1. W4S3Se4Te (P3m1), under 2 GPa pressure: rev-vdW-DF2 calculated direct band gap 0.688 eV
2. cubic Mg2Sn, under 6 GPa pressure: PBEsol average volume per atom 23.0 Å³ per atom [experiment: Mg2Sn (Fm-3m) at ambient pressure: volume = 25.80 Å³/atom (diffraction)]
3. barium zirconium tin oxide Ba3ZrSn2O9 (P-3m1): SevenNet-l3i5 (machine-learned potential) bulk elastic modulus 145 GPa
4. MgZn3O4 (Amm2), -2% uniaxial strain along [100]: rigid-ion Morse (force field) average volume per atom 12.3 Å³ per atom
5. iron lead oxide Fe7PbO12 (C2/m): PBE+U maximum atom-resolved spin moment 4.280 μ_B
6. Ca3P2 (P-3m1): GLLB-SC hole effective mass (harmonic mean over directions) 0.560 m0
7. MnP-type NiSi (Pnma): PBE a-axis lattice constant 5.186 angstrom, b-axis lattice constant 3.357 angstrom, length of lattice vector c 5.618 angstrom, ρ 5.894 g/cm³, nearest-neighbor distance averaged over all atoms 2.287 angstrom, d_min(Ni–first shell) 2.287 angstrom [experiment: a = 5.186, b = 3.331 Å (orthorhombic Pnma, Pnma setting, powder XRD, on the paper's own axes), density = 5.92 g/cm³]
8. B1 PbSe, -0.8% axial strain in the [110] direction: PBEsol (remark: doubtful: the gap is so narrow that the bands may be crossed or inverted) calculated direct band gap 0.161 eV [experiment: unstrained PbSe (rocksalt, Fm-3m): smallest direct gap = 0.29 eV (300 K)]
9. ordered SnSe0.75S0.25 (Pm-3m): optB88-vdW bulk elastic modulus 52 GPa
10. β-cristobalite SiO2 (I-42d): MACE-MPA-0+D3(BJ) (machine-learned potential) average volume per atom 14.8 Å³ per atom [experiment: SiO2 (P3221): volume = 12.58 Å³/atom (298 K, diffraction)]
11. tungsten rhenium sulfide WReS4 (P-6m2), under 6 GPa pressure: r²SCAN+rVV10 density of states within about 0.2 eV of the Fermi energy 0.418 states/eV per atom, spin polarization P close to the Fermi level 26.16 %, maximum atom-resolved spin moment 0.514 μ_B
12. SrBiSbO6 (P312), under 20 GPa pressure: PBE average volume per atom 13.2 Å³ per atom